Within r2SCAN, Zr in Fm-3m, #225 is found to have a DOS within ~0.2 eV of EF of 1.417 states/eV per atom and an average Fermi velocity of 4.952 10⁵ m/s.
Within r2SCAN+rVV10, the (010) thortveitite-type V2Mn2O7 surface (film thickness 12.8 Å) is found to have a maximum local spin moment of 3.974 Bohr magnetons.
Ga3In2As4Sb in Cm, #8 was studied in PBEsol, where its theoretical band gap Eg equals 0.0 eV.
A 2D form of Ga2PbGeTe2 in C2/m, #12 (1-layer) was studied in r2SCAN+D3(BJ), where its E_vac − E_CBM equals 4.3 eV.
Within PBEsol, a neutral silicon vacancy defect (VSi) in wurtzite SiC (calculated in a cell of 36 atoms) (remark: doubtful) is found to have a total spin moment ms of the cell of 0.225 Bohr magnetons and a maximum local spin moment of 0.219 Bohr magnetons.
Ba4Zn2AsPBi2 in Cm, #8 was studied in PBE, where its ΔEf equals -0.8 eV/atom.
Within PBE+rVV10L, a neutral tungsten vacancy defect (VW) (next to 3 S and 3 Se) in ordered WS1.5Se0.5 in P3m1, #156 (24-atom supercell, referenced to the pure elements) (remark: doubtful: it includes the strain energy of another functional's geometry) is found to have a formation energy of 5.1 eV.
A 2D form of SnSSe in Pm, #6 (2L) was studied in PET-OMat-S+D3(BJ) (machine-learned potential), where its energy of cleavage equals 0.3 J m-2.
A neutral lanthanum vacancy defect (VLa) (7-fold site) in Ti2La2O7 in Cmc2_1, #36 (calculated in a cell of 44 atoms) was studied in PBE, where its mean outward relaxation of the nearest neighbours around the defect equals 0.157 Å and its displacement d_max of the most displaced host atom equals 0.483 Å.
Within PBEsol, tellurium substituting for phosphorus (TeP) in WZ InP (1 out of 18) is found to have a unit cell dimension a of 4.183 Å, a c-axis lattice parameter of 6.854 Å, a mean distance between the dopant and its 4 nearest neighbours of 2.857 Å and a per-atom volume change ΔV/V0 of 2.320 %.
Within PBEsol, the (11-20) ordered Ga0.25Al0.75Sb surface in R3m, #160 (film thickness 8.7 Å) is found to have an E_surf of 0.6 J m-2.
A 2D form of NbOBrI in C2, #5 (1-layer) was studied in PBE+D3(BJ), where its energy of cleavage equals 0.3 J m-2.
Within PBE, TiHfSrBaO6 in F-43m, #216 (remark: doubtful) is found to have a hole eff. mass (directional harmonic avg.) of 1.214 m_0.
Within PBE, a neutral chlorine vacancy defect (VCl) in vacancy-ordered double perovskite SnCs2Cl6 (calculated in a cell of 36 atoms) is found to have a total spin moment ms of the cell of 1 Bohr magnetons and a maximum local spin moment of 0.183 Bohr magnetons.
In experiments on InN (P63mc), the electron affinity is 5.8 eV (approximate value). Within PBE, the (110) cubic InN surface (film thickness 14.3 Å) is found to have an E_vac − E_CBM of 4.9 eV.
A (110)-oriented film of RhNb (approx. thickness 8 Å, Ir instead of the outermost Rh) was studied in LDA, where its work function Φ equals 4.8 eV.
Neutral interstitial oxygen (O_i) in Mg2H2O3 in P-3m1, #164 (28-atom supercell, referenced to the pure elements) was studied in r2SCAN+D3(BJ), where its formation energy equals 1.7 eV.
A neutral Mo vacancy in WMoS2Se2 in P-6m2 (24-atom cell, from the pure elements) was studied in vdW-DF-cx (remark: doubtful: it includes the strain energy of another functional's geometry), where its formation energy equals 6.8 eV.
W2ZnCdO8 in P2, #3 was studied in PBEsol, where its ΔEf equals -1.9 eV/atom.
Within r2SCAN, Al12ScMg16 in I-43m, #217 is found to have a unit cell dimension a of 10.41 Å.
Within PBE, antimony substituting for silicon (SbSi) in α-cristobalite SiO2 in P4_12_12, #92 (doped with 25% antimony) is found to have a unit cell dimension a of 5.105 Å, a c-axis lattice parameter of 7.761 Å, a mean distance between the dopant and its 4 nearest neighbours of 2.007 Å and a per-atom volume change ΔV/V0 of 9.303 %.
Within HSE06@PBE, InGaAl2N4 in P3m1 is found to have a theoretical lowest direct band-gap energy E_dir of 2.152 eV.
Lead substituting for aluminum (PbAl) in AlMoB MAB phase (1 out of 10) was studied in r2SCAN (remark: doubtful: it includes the strain energy of another functional's geometry), where its substitutional energy equals 3.6 eV.
Within WC, a (110)-oriented film of Sn2InAu (approximately 7 Å thick, indexed in the ordered unit cell, with Ag on the outermost In sites) (remark: doubtful) is found to have a DOS within ~0.2 eV of EF of 0.517 states/eV per atom.
Neutral tantalum on the cobalt site (TaCo) in ordered Ta0.5Nb0.5Co3 in Fm-3m, #225 (calculated in a cell of 32 atoms) was studied in PBEsol, where its DOS within ~0.4 eV of EF equals 0.997 states/eV per atom.
Within PBE+D3(BJ), a 2D form of BiSbSe3 in C2/m, #12 (1-layer) is found to have a CBM effective mass of 0.17 m_0.
Within LDA, SnGeSi2O8 in Pmmm, #47 is found to have a hole eff. mass (directional harmonic avg.) of 1.444 m_0.
Within LDA, Al2NP in P3m1, #156 is found to have a cell volume per atom of 15 Å3/atom.
Measurements on WK2Br6 (phase not stated) find a formation enthalpy of -1085 kJ/mol (single crystal, 298 K). Within PBE, WK2Br6 in Fm-3m, #225 is found to have a ΔEf of -1.1 eV/atom.
Within PBEsol+D3, a sheet of Bi3SbTe6 in Cm (2 layers) is found to have an E_vac − E_CBM of 4.5 eV.
Measurements on bulk InAgS2 (Pna21) find a band gap of 1.98 eV (300 K, polarized electroreflectance). Within LDA, the (010) InAgS2 surface in Pna2_1, #33 (film thickness 12.3 Å) is found to have a theoretical lowest direct band-gap energy E_dir of 0.966 eV.
Within PET-OMAD-S+D3(BJ) (machine-learned potential), ordered In0.5Ga0.5S in R3m, #160 is found to have a shear modulus (VRH average) of 22.00 GPa, a VRH Young's modulus of 55.64 GPa, an elastic stiffness constant C11 of 93.47 GPa, an elastic stiffness constant C12 of 33.16 GPa, an elastic stiffness constant C13 of 17.75 GPa and an elastic stiffness constant C33 of 51.22 GPa.